compound; symmetry; case; measured; theory; remark; result
ZnSiPAs; No. 24; -; -; HSE06; -; calculated band gap 1.85 eV
wolframite-type ScTaO₄; No. 13; +1.5% (010) biaxial strain; -; HSE06; -; calculated band gap 5.64 eV
8H-SiC; No. 186; -; SiC (3C, F-43m): smallest direct gap = 6.0 eV (298 K); HSE06; -; calculated smallest direct gap 3.882 eV
Zn5STe4; R3m; -; -; HSE06; -; volume 27.1 Å³/atom
NiLuZn; P-62m; -; -; r2SCAN; -; lowest optical phonon at the zone centre (negative if imaginary) 57.63 cm⁻¹
HfCu₅Al₄; No. 123; -; -; vdW-DF2; -; formation energy -0.16 eV/atom
CsGeSe₃; No. 2; -; -; TASK; doubtful; hole mass (harmonic mean over directions) 1.905 m_e
CaPbHf₂O₆; No. 44; -; -; DD-r2SCANH; -; calculated band gap 5.09 eV
AlB2-type TiB₂; -; -1.2% (101̄0) biaxial strain; unstrained TiB2 (P6/mmm): volume = 8.55 Å³/atom (diffraction); r2SCAN-L; -; volume 8.4 Å³/atom
TaNbPt₃; No. 63; -; -; LDA; doubtful; density of states within about 0.2 eV of the Fermi level 0.615 states/eV per atom
ordered W₁.₅Mo₀.₅Ru; No. 123; -; -; BLYP+SOC; doubtful: it includes the strain energy of another functional's geometry; formation energy 0.25 eV/atom
NbVW; No. 164; -; -; LDA; -; density of states within about 0.2 eV of the Fermi level 1.124 states/eV per atom
MoPd₄; No. 87; +3% (001) biaxial strain; -; PBEsol; -; lowest optical phonon at the zone centre (negative if imaginary) 139.0 cm⁻¹
Y₆CrIn₂N₃; No. 12; -; -; SOGGA; -; formation energy -0.92 eV/atom
CuGeNO; No. 59; -; -; SCAN; -; calculated band gap 0.28 eV
Ti2CuAl3; R-3m; -; -; HSE06; -; net magnetic moment 0.33 μB/atom
K₂CdSiSe₄; No. 121; -; -; HSE06; -; calculated smallest direct gap 3.401 eV
Al₄CO₄; No. 36; -0.5% (001) biaxial strain; unstrained Al4CO4 (Cmc21): volume = 12.46 Å³/atom (diffraction); PET-OMAD-S+D3(BJ) (machine-learned potential); -; volume 12.2 Å³/atom
ordered In₀.₂Sc₀.₂Al₀.₆N; No. 160; fixed InGaAl₃N₅ cell; -; r2SCAN; without LO-TO splitting; highest zone-center phonon frequency 880 cm-1
ZnSnF₆; No. 149; -; -; r2SCAN; -; mean electron effective mass 0.50 m_e
Hf₂SnS₃Te₃; No. 156; -; -; rVV10; without LO-TO splitting; highest zone-center phonon frequency 285 cm-1
CaGeF₆; No. 225; -; -; SevenNet-l3i5+D3(BJ) (machine-learned potential); -; bulk modulus 63 GPa
ordered Hg₀.₇₅Zn₀.₂₅Te; No. 38; at 1 GPa; -; HSE12; -; calculated band gap 0.70 eV
TaPd₆Sn; No. 123; -; -; r2SCAN; -; density of states within about 0.2 eV of the Fermi level 0.442 states/eV per atom
Cs₂Pd₂PtSe₄; No. 69; -1.5% (010) biaxial strain; -; r2SCAN; -; "lattice constant a 6.422 Å; lattice constant b 11.50 Å; lattice constant c 14.19 Å; density 6.274 g/cm³; mean distance to the nearest neighbour 2.759 Å; shortest distance from Cs to its first shell of neighbours 3.761 Å"
GaAl₂P₃; No. 119; -; -; PBEsol; -; "lowest optical phonon at the zone centre (negative if imaginary) 106.8 cm⁻¹; mean lattice thermal conductivity at 300 K 39.30 W/(m K); lattice thermal conductivity across the c axis at 300 K 43.80 W/(m K); mean lattice thermal conductivity at 300 K with a single isotope of each element 40.11 W/(m K)"
YZrBi; P4/nmm; -; -; optB88-vdW; -; density of states within about 0.2 eV of the Fermi level 0.896 states/eV per atom
CsHS₃; No. 4; -; -; HSE06; -; lowest optical phonon at the zone centre (negative if imaginary) 21.93 cm⁻¹
CuY₃N; No. 221; -; -; HSEsol; without LO-TO splitting; highest zone-center phonon frequency 378 cm-1
LaNi₂Si; No. 59; -; -; r2SCAN; -; "density 6.763 g/cm³; mean distance to the nearest neighbour 2.487 Å; lattice constant a 3.992 Å; lattice constant b 6.415 Å; lattice constant c 5.454 Å; mean distance from the La site to its 14 nearest neighbours 3.216 Å"
AgCuZnSiS₄; No. 82; -; -; r2SCAN; -; calculated smallest direct gap 1.539 eV
Ca₄YScSe₆; No. 12; -; -; MACE-MPA-0 (machine-learned potential); -; "transverse speed of sound in a polycrystal 2.946 km/s; elastic Debye temperature 333.1 K"